{"formula": "BaSrHfSnO6", "sg": "F-43m", "case": "under uniaxial strain of +1.5% in the [110] direction", "xc": "PBEsol", "volume per atom [Å³/atom]": 13.9}
{"formula": "SnPtSe4", "case": "sheet, on the lattice of SnPtS4", "xc": "HSEsol", "conduction band minimum below the vacuum level [eV]": 4.53}
{"formula": "MoVS4", "case": "2D sheet, -1% in-plane uniaxial strain perpendicular to the shortest lattice vector", "xc": "optB86b-vdW", "density of states N(E) averaged over approximately EF ± 0.2 eV [states/eV per atom]": 0.549, "strain energy Es [meV/atom]": 1.071, "in-plane uniaxial stress (+ tensile, − compressive) [N/m]": -1.081}
{"formula": "Pb2SSe", "sg": "R-3m", "xc": "CHGNet 0.3.0 (machine-learned potential)", "volume per atom [Å³/atom]": 28.6}
{"formula": "InGa2Al2As5", "sg": "I-4m2", "xc": "revPBE", "volume per atom [Å³/atom]": 25.7}
{"formula": "Cd3SSe2", "sg": "Cm", "xc": "PBEsol", "electron band mass [m_e]": 0.07}
{"formula": "YMn6Sn4Ge2", "sg": "P6/mmm", "xc": "optB86b-vdW", "remark": "doubtful: it includes the strain energy of another functional's geometry", "formation energy from the elements [eV atom⁻¹]": -0.24}
{"formula": "Fe3Co3Pb2C2", "sg": "Pmmm", "case": "+1% (100) biaxial strain", "xc": "PBEsol", "net magnetic moment μ [μ_B/atom]": 0.63}
{"formula": "Au3Cu2Ag3", "sg": "P-4m2", "case": "+1.5% (001) biaxial strain", "xc": "PBE", "relative change in the (001) interplanar spacing [%]": -2.222}
{"formula": "Mo4Se4TeS3", "sg": "Cm", "xc": "r²SCAN+D3(BJ)-ATM", "computed E_gap [eV]": 0.69}
{"formula": "In3GaTeSe3", "sg": "P3m1", "case": "at 2 GPa", "xc": "PET-OMat-S+D3(BJ) (machine-learned potential)", "remark": "without LO-TO splitting", "top zone-centre optical mode [cm^-1]": 257}
{"formula": "FePt9", "sg": "P-6m2", "xc": "EAM (force field)", "lowest zone-center optical phonon frequency (negative if imaginary) [cm^-1]": 21.27}
{"formula": "GeSiO4", "sg": "Cmmm", "case": "+3% uniaxial strain along [010], other dimensions held", "xc": "rigid-ion Morse (force field)", "strain energy Es [meV/atom]": 12.04, "uniaxial stress (tension positive) [GPa]": 13.70}
{"formula": "KCu2NbSe4", "sg": "Ama2", "case": "P = 2 GPa", "xc": "PBE", "distance from Cu to its farthest first-shell neighbor [angstrom]": 2.433, "relative change in volume ΔV/V0 [%]": -7.740}
{"formula": "WSiO4", "sg": "Pnc2", "xc": "PET-MAD-S 1.6 (machine-learned potential)", "lowest zone-center optical phonon frequency (negative if imaginary) [cm^-1]": -173.9}
{"formula": "alpha-aluminum oxide", "sg": "R-3c", "case": "P = 10 GPa", "xc": "GW (G0W0@PBE)", "computed E_gap [eV]": 9.39, "measured": "Al2O3 (corundum (alpha), R-3c) at ambient pressure: optical gap = 8.8 eV (300 K, optical spectroscopy)"}